crystal, space group, system, lab value, method, remark, result
ordered Mg0.25Cd0.25Zn0.5O, Pm, 2/2 superlattice, -, SevenNet-l3i5 (machine-learned potential), -, energy of formation -1.6 eV per atom
LaCo2Ge2, I4/mmm, -, -, vdW-DF-C09, -, volume 17 Å³ per atom
CdSc2Se4, -, "freestanding sheet, bilayer, 0° twist, Se over deeper-lying Se", -, PET-OMat-S+D3(BJ) (machine-learned potential), -, binding energy of the two layers 0.302 J/m²
ordered W0.5Mo0.5Se0.5S0.5Te, P3m1, 1/1 superlattice, -, rev-vdW-DF2, -, mean electron mass 0.51 electron masses
YHfC4, Pmmm, -, -, PBE, doubtful: it includes the strain energy of another functional's geometry, energy of formation 0.3 eV per atom
ordered NaBiS1.5Te0.5, Cm, -, -, HSE06, -, calculated band gap 1.7 eV
NiIr, P4/mmm, 1/1 superlattice, -, RPBE, -, "density of states within about 0.4 eV of the Fermi level 1.501 states/eV per atom; Drude plasma energy (mean over directions) 7.002 eV; Drude plasma energy (in the basal plane) 7.257 eV; Drude plasma energy (along c) 6.462 eV; resistivity times mean free path, ρλ (mean over directions) 4.910 10⁻¹⁶ Ω m²; resistivity times mean free path, ρλ (in the basal plane) 4.719 10⁻¹⁶ Ω m²"
ordered Rb2K0.5Na0.5AuO, P4/mmm, 1/1 superlattice, -, SevenNet-l3i5 (machine-learned potential), -, bulk modulus 16 GPa
Ta2PSbS2, Cm, -, -, AM05, "doubtful: the average over energy may be far from the value at the Fermi level itself, and can even change the other way", density of states within about 0.4 eV of the Fermi level 0.365 states/eV per atom
InS, -, freestanding sheet, -, HSE06, -, electron affinity 4.1 eV
Ta2TiWC2N2, P3m1, 2/2 superlattice, -, PBE, -, density 12.34 g/cm³; mean distance to the nearest neighbour 2.207 Å; lattice constant a 2.984 Å; lattice constant c 22.55 Å; mean distance from Ti to its 6 nearest neighbours 2.178 Å; mean distance from W to its 6 nearest neighbours 2.233 Å
ordered GaTe0.5Se0.5, -, "freestanding sheet, parallel bilayer, Te-on-Se stacking", -, LDA+SOC, doubtful, ionization potential 5.3 eV
HfGeO4, Cmmm, -, -, PBEsol, -, mean electron mass 0.34 electron masses
TiZrSi, Cmcm, -, -, r²SCAN, -, energy of formation -0.7 eV per atom
TaNb2C3, Cm, -, -, MACE-MPA-0 (machine-learned potential), -, volume 12 Å³ per atom
AgLi2Sb, Fm-3m, -, -, PBE, doubtful: the cell's symmetry or starting geometry may have kept it from a lower structure, density of states within about 0.4 eV of the Fermi level 0.241 states/eV per atom
GaNiZn2Sb2, P-4m2, 1/1 superlattice, -, PBEsol, -, density 7.167 g/cm³; mean distance to the nearest neighbour 2.584 Å; lattice constant a 4.239 Å; lattice constant c 6.483 Å; mean distance from Ni to its 8 nearest neighbours 2.557 Å; mean distance from Ga to its 8 nearest neighbours 2.788 Å
MoS2, -, "sheet, two layers, turned 180°, S over Mo", -, PET-OMat-S+D3(BJ) (machine-learned potential), -, binding energy of the two layers 0.462 J/m²
CsCdBr3, P63/mmc, -, "CsCdBr3 (P63mc): volume 34.87 Å³/atom (293 K, diffraction)", PBEsol, -, volume 34 Å³ per atom
ScAg2Mg, Fm-3m, -, -, PBE, doubtful: it includes the strain energy of another functional's geometry, energy of formation -0.3 eV per atom
ordered In0.5Al0.25Ga0.25P0.5As0.5, P1, 2/2 superlattice, -, PBE, -, mean distance from Al to its 4 nearest neighbours 2.475 Å
M'-type YTaO4, -, -, "a = 5.109, c = 5.296 Å (powder, synchrotron X-ray diffraction, on the paper's own axes); YTaO4 (M' monoclinic, P2/c): density 7.55 g/cm³ (lightly doped phosphor)", PBEsol, -, density 7.630 g/cm³; mean distance to the nearest neighbour 1.978 Å; lattice constant a 5.105 Å; lattice constant b 5.422 Å; lattice constant c 5.287 Å; β of the conventional cell 96.73 °
ordered FeTe0.5Se0.5S, Pm, 2/2 superlattice, -, PBEsol, -, energy of formation -0.4 eV per atom
TaGa3, I4/mmm, -, volume 16.05 Å³/atom (diffraction), PBE, -, volume 16 Å³ per atom
ordered Mg0.5Zn0.5SiS3, P1, 1/1 superlattice, -, PBEsol, -, mean distance from Mg to its 4 nearest neighbours 2.464 Å
WSeTe, -, "freestanding sheet, two monolayers stacked with a 180° twist, tellurium over hollow sites", -, LDA, doubtful, ionization potential 5.5 eV
GaTe, -, "freestanding sheet, 2L, parallel orientation, Te eclipsing Te", -, PBE+D3(BJ), -, ionization potential 5.0 eV
CrPI, -, sheet, -, rev-vdW-DF2, -, net moment 0.7 μB per atom
L10 CuNi, P4/mmm, 1/1 superlattice, -, rSCAN, -, "Drude plasma energy (mean over directions) 5.860 eV; Drude plasma energy (in the basal plane) 6.133 eV; Drude plasma energy (along c) 5.272 eV; resistivity times mean free path, ρλ (mean over directions) 6.779 10⁻¹⁶ Ω m²; resistivity times mean free path, ρλ (in the basal plane) 5.948 10⁻¹⁶ Ω m²; resistivity times mean free path, ρλ (along c) 9.407 10⁻¹⁶ Ω m²"
rutile HfO2, -, -, HfO2 (P21/c): volume 11.53 Å³/atom (diffraction), PBEsol, -, volume 13 Å³ per atom
HfZrCN, P3m1, 2/2 superlattice, -, PBEsol, -, volume 12 Å³ per atom
Zn2PBr, -, "freestanding sheet, 2L, θ = 180°, Br atop P", -, PBE+D3(BJ), doubtful, ionization potential 4.3 eV